{"formula": "L10 CoPt", "xc": "TM", "mean density of states in a window of roughly ±0.2 eV centred on EF [states/eV per atom]": 0.865, "average electron speed at the Fermi level [10⁵ m/s]": 4.368, "spin polarisation of the electronic states near the Fermi level [%]": -55.72, "largest local spin magnetic moment μ_spin [μ_B]": 1.947, "expt.": "ordered moment = 1.7 μB (for Co, on a powder)"}
{"formula": "BaS3Sn", "sg": "C2/m", "xc": "AM05", "calculated minimum vertical band gap [eV]": 0.715}
{"formula": "AlAuNb", "sg": "P63/mmc", "xc": "SevenNet-l3i5 (machine-learned potential)", "elastic stiffness c44 [GPa]": 48.38, "isotropic Poisson ratio (VRH)": 0.387, "longitudinal wave velocity of the polycrystalline aggregate [km/s]": 4.665, "shear sound speed (polycrystalline) [km/s]": 2.000, "Debye temperature from elastic constants [K]": 262.4}
{"formula": "InV2Zn5", "sg": "C222", "xc": "DFT (PBEsol)", "remark": "without LO-TO splitting", "highest-frequency Γ mode without LO–TO splitting [cm-1]": 245}
{"formula": "Pd2V3", "sg": "I4/mmm", "xc": "BEEF-vdW", "mean density of states in a window of roughly ±0.2 eV centred on EF [states/eV per atom]": 0.916}
{"formula": "As2BiH3Sr3Zn3", "sg": "R3", "xc": "DFT (PBEsol)", "remark": "without LO-TO splitting", "highest-frequency Γ mode without LO–TO splitting [cm-1]": 1234}
{"formula": "AgCsHgSe2", "sg": "I-4m2", "xc": "hybrid DFT (HSE06)", "density ρ [g/cm³]": 6.668, "mean nearest-neighbour (NN) spacing [Å]": 2.971, "cell length a [Å]": 4.470, "cell length c [Å]": 14.94, "⟨dNN⟩ (Ag site, 4-fold coordination) [Å]": 2.764}
{"formula": "AgCdCuSe4Si", "sg": "I-4", "xc": "DFT (r2SCAN)", "remark": "without LO-TO splitting", "highest-frequency Γ mode without LO–TO splitting [cm-1]": 400}
{"formula": "AgAuSn2", "sg": "P4/mmm", "xc": "PET-OMat-S (machine-learned potential)", "lowest zone-centre optic mode frequency (negative when imaginary) [cm-1]": 30.40}
{"formula": "Pd4InGaAl4", "sg": "C2/m", "case": "-1% uniaxial strain along [001]", "xc": "CHGNet 0.3.0 (machine-learned potential)", "remark": "doubtful: it relaxed to a cell whose proportions differ from the given one's by over 8%; without LO-TO splitting", "highest-frequency Γ mode without LO–TO splitting [cm-1]": 240}
{"formula": "Ge11Si3", "sg": "R3m", "xc": "PET-OMAD-S (machine-learned potential)", "ΔEf [eV/atom]": 0.01}
{"formula": "B6Lu", "sg": "Pm-3m", "xc": "PET-OMat-S (machine-learned potential)", "atomic volume [Å³/atom]": 9.7}
{"formula": "HfNbTa2Ge2", "sg": "Cmcm", "case": "at 2.5 GPa", "xc": "DFT (PBEsol)", "atomic volume [Å³/atom]": 17.2}
{"formula": "Nb2Pt", "sg": "I4/mcm", "case": "under biaxial strain of +0.8% in the (001) plane", "xc": "HISS+SOC", "mean density of states in a window of roughly ±0.2 eV centred on EF [states/eV per atom]": 0.544, "energy relative to the unstrained structure [meV atom⁻¹]": 3.571, "direction-averaged in-plane stress σip (positive for tension) [GPa]": 4.069}
{"formula": "Br2CaPbTe", "sg": "P2/m", "xc": "LDA (VWN)", "remark": "doubtful: it includes the strain energy of another functional's geometry", "energy relative to the composition-weighted average of Pb2TeBr2 and Ca2TeBr2 in their R-3m forms [meV atom⁻¹]": -2.696}
{"formula": "PtSb2Sr", "sg": "Cmmm", "xc": "HISS", "lowest zone-centre optic mode frequency (negative when imaginary) [cm-1]": 69.14}